First-principles data

With HSE06+D3, we obtain for BrCl [Cmcm] a V/N of 32.8 Å3/atom.

With PET-OMAD-S (machine-learned potential), we obtain for TaW2CN2 [Amm2] a lowest zone-center optical phonon frequency (negative if imaginary) of 126.2 cm-1.

With DFT (PBEsol), we obtain for hexagonal close-packed Al a phonon-induced electrical resistivity parallel to the basal plane at 300 K of 2.828 μΩ cm, a phonon contribution to the c-axis resistivity at 300 K of 2.443 μΩ cm, a dimensionless electron–phonon coupling λel-ph of 0.478 and a 300 K electron mean free path of 18.47 nm. In the lab, Al (Fm-3m) shows a resistivity of 2.655 μΩ cm (293 K, 99.99+% pure) and an electron–phonon coupling constant of 0.4. In the lab, Al (fcc, Fm-3m) shows a resistivity of 2.7 μΩ cm (bulk).

Calculations on gamma′-TaCo₃ (-0.75% biaxial strain in the (001) plane) with rev-vdW-DF2 yield a calculated band-gap energy of 0.00 eV.

With PET-OMat-S (machine-learned potential), we obtain for In₂Ga₃NAs₄ [R3m] (+1% biaxial strain in the (0001) plane) a V/N of 23.6 Å3/atom.

Calculations on RuNiCuAl3 [Amm2] with DFT (PBEsol) yield a lowest zone-center optical phonon frequency (negative if imaginary) of 116.2 cm-1.

Calculations on Cr3Si-type Ti₃Pt (at 1.5 GPa) with r2SCAN meta-GGA yield a V/N of 15.7 Å3/atom. In the lab, Ti3Pt (Pm-3n) at ambient pressure shows a volume of 15.91 Å³/atom (diffraction).

Calculations on ScRhTe [F4̄3m] with PBEsol+DMFT yield a largest long-lived d-shell local moment in the paramagnetic state of 0.021 μB and an instantaneous d-shell moment (maximum over sites) of 1.103 μB.